First-principles data

Crystal	Symmetry	Case	Theory	Remark	Result	experimental value
GaN	-	(001) film, about 8 Å thick, with Al for the outermost Ga	GGA-PBEsol	-	mean distance to the nearest neighbour 2.033 Å; height between the outermost atoms 6.279 Å; distance from a replaced site to the nearest atom of the rest of the film 1.980 Å	-
hexagonal TaWSe4 (tantalum tungsten selenide)	P-6m2	Mo on the W site, 1-in-4 replacement	PBE+D3(BJ)	-	lattice constant a 3.354 Å; lattice constant c 12.68 Å; mean distance from the doped site to its 6 nearest neighbours 2.547 Å; change in volume per atom -0.041 %	-
cubic PdSe2 (palladium selenide)	Pa-3	neutral vacant Pd site, supercell of 24 atoms, under palladium-rich conditions	DFT-LDA	doubtful: it includes the strain energy of another functional's geometry	formation energy 0.88 eV	-
trigonal ordered Mg0.5Zn0.5O	P3m1	-	rigid-ion Morse (force field)	-	volume 11.8 Å³ per atom	-
CrO3	Ama2	-	HSE	-	calculated widest gap near the Fermi level 3.413 eV; calculated gap between filled and empty levels 3.413 eV	optical gap 2.0 eV (crystalline)
orthorhombic W2C (tungsten carbide)	Pbcn	(0 0 1)-oriented surface, 7.8 Å thick film	AM05	-	density of states within about 0.2 eV of the Fermi level 0.615 states/eV per atom	-
LaAu	Cmcm	-	GGA-PBEsol	-	lattice constant a 3.931 Å; lattice constant b 11.36 Å; lattice constant c 4.757 Å; density 10.50 g/cm³; mean distance to the nearest neighbour 3.106 Å; shortest distance between two atoms 3.074 Å	a = 3.95, b = 11.2, c = 4.78 Å (on the paper's own axes)
tetragonal Ca2CuO2Br2	I4/mmm	-	PBE+D3(BJ)	-	lattice constant a 3.861 Å; density 4.445 g/cm³; mean distance to the nearest neighbour 2.378 Å	a = 3.875, c = 17.264 Å (diffraction)